Within DFT-LDA, Te_I (site 3 of 4) in I (space group C2) (1-in-24 replacement) is found to have a theoretical widest gap near the Fermi level of 0.345 eV and a theoretical gap between filled and empty levels of 0.050 eV. In experiments on undoped I (Cmce), the band gap is 1.3 eV.

Within HSE, Be substituting for Si in cubic CaSiO3 perovskite (space group Pm-3m) (1 in 7) (remark: doubtful: the moment doesn't fit the electron count, so bands are partly filled on this k-mesh) is found to have a theoretical widest gap near the Fermi level of 6.119 eV, a theoretical gap between filled and empty levels of 0.000 eV, a net spin moment of the cell of 1.001 μB and a largest spin moment on one atom of 0.100 μB.

rocksalt MgO was studied in B1WC, where its theoretical widest gap near the Fermi level equals 6.342 eV and its theoretical gap between filled and empty levels equals 6.342 eV. When it is measured, the band gap is 7.8 eV.

BaZnCr2O8 (space group R-3) was studied in r²SCANh, where its theoretical widest gap near the Fermi level equals 3.767 eV and its theoretical gap between filled and empty levels equals 3.767 eV.

Cl_O (2-fold site) in SrV3O7 (space group Pmmn) (x_Cl = 7.14%) was studied in r²SCAN0, where its theoretical widest gap near the Fermi level equals 4.420 eV, its theoretical gap between filled and empty levels equals 4.420 eV, its net spin moment of the cell equals 7 μB and its largest spin moment on one atom equals 1.602 μB.

CsMgAgS2 (space group Cmme) was studied in HISS, where its theoretical widest gap near the Fermi level equals 3.695 eV and its theoretical gap between filled and empty levels equals 3.695 eV.

MoO2 (space group Fm-3m) was studied in vdW-DF2, where its theoretical widest gap near the Fermi level equals 0.380 eV and its theoretical gap between filled and empty levels equals 0.380 eV.

Within HSE, Ag2ZnSiO4 (space group Pc) is found to have a theoretical widest gap near the Fermi level of 2.240 eV and a theoretical gap between filled and empty levels of 2.240 eV.

Within GGA-PBEsol, InGa6P4As3 (space group Cm) is found to have a theoretical widest gap near the Fermi level of 0.753 eV and a theoretical gap between filled and empty levels of 0.753 eV.

F_O (5-fold site) in Sr2ScNbO6 (space group C2/m) (1-in-24 replacement) was studied in HSE, where its theoretical widest gap near the Fermi level equals 4.420 eV and its theoretical gap between filled and empty levels equals 0.000 eV.

Within DD-RSH-CAM, Si_Ti in rhombohedral BaTiO3 (x_Si = 11.1%) is found to have a theoretical widest gap near the Fermi level of 5.276 eV and a theoretical gap between filled and empty levels of 5.276 eV. When undoped BaTiO3 (P4mm) is measured, the band gap is 3.15 eV.

Within GGA-PBEsol, Cu_i^{0} in InAl7P5As3 (space group Cm) (32-site supercell) is found to have a theoretical widest gap near the Fermi level of 1.130 eV and a theoretical gap between filled and empty levels of 0.000 eV.